Computed values

Pb3HgTe4 (space group P-1, no. 2), ordered, space group P-1 / PBEsol / formation energy: -0.26 eV/atom
C14 TaCo2 / AM05 / volume: 12.1 Å³/atom; vs observed: TaCo2 (Fd-3m): volume 12.59 Å³/atom (diffraction)
YAlN2 (space group C2/m, no. 12) / r2SCAN / calculated band gap: 1.34 eV
TaTi3Si4C8 (space group R3m, no. 160), under an applied pressure of 4 GPa / HSE06 / volume: 11.6 Å³/atom